Calculated properties

Calculations on Li2CdPb (Fm-3m) with PBEsol yield a volume per atom of 19.2 Å³ per atom. As measured, Li2CdPb (Fm-3m) has a volume of 18.71 Å³/atom (diffraction). With PBE, we obtain for Mg2P2Sr (P-3m1, No. 164) a volume per atom of 23.4 Å³ per atom. Calculations on O6Pb2SnTi (Fm-3m, No. 225) (under an applied pressure of 4.5 GPa) with PBEsol yield a volume per atom of 12.5 Å³ per atom. Calculations on CCo3Li (Pm-3m, No. 221) (FM) with PBE yield a volume per atom of 10.4 Å³ per atom.